PBE0 gives ScB₅N₆ (#189) a theoretical direct band gap of 4.572 eV.
PW91 gives NbTaN₂ (#44) a theoretical direct band gap of 0.635 eV.
DFT-PBE gives Ge₂SiC (#25) (-2% uniaxial strain along [010]) a volume per atom of 16.2 Å3/atom.
In the lab, MgCl2 (R-3m) shows a band gap of 7.5 eV (estimated from Cl K X-ray emission and absorption spectra). GW (G₀W₀@PBE) gives magnesium chloride (MgCl₂) (#115) a theoretical direct band gap of 7.891 eV.
DFT-HSE06 gives NbTaAl₂O₈ (#44) a theoretical direct band gap of 3.833 eV.
HSE03 predicts that TiZrSr₂O₆ (#25) has a theoretical band gap Eg of 3.84 eV.
PET-OMat-S (machine-learned potential) predicts that ZnCaO₂ (#156) (+2% biaxial strain in the (0001) plane) has a strain energy per atom of 7.709 meV per atom and an average in-plane stress (tensile positive) of 4.969 GPa.
DFT-PBE predicts that a nanosheet of hafnium nitride bromide (HfNBr) (+2% biaxial strain in its plane) has an ionization potential (IP) of 6.21 eV.
WC gives Pb₂SSe (#227) (remark: doubtful: it includes the strain energy of another functional's geometry) a total energy with respect to the R3̄m-ordered phase of 0.002 meV per atom.
DFT-PBE predicts that NiPtCo₂Fe₂ (#99) (+3.6% biaxial strain in the (001) plane, other dimensions held) (remark: doubtful) has a strain energy per atom of 36.49 meV per atom.
optB88-vdW predicts that TaBiSe₄ (#8) (+2% biaxial strain in the (100) plane, other dimensions held) has a theoretical band gap Eg of 0.00 eV.
Experiment gives LaAlO3 (amorphous) a band gap of 5.6 eV. DFT-r2SCAN gives cubic perovskite lanthanum aluminate a theoretical band gap Eg of 4.02 eV.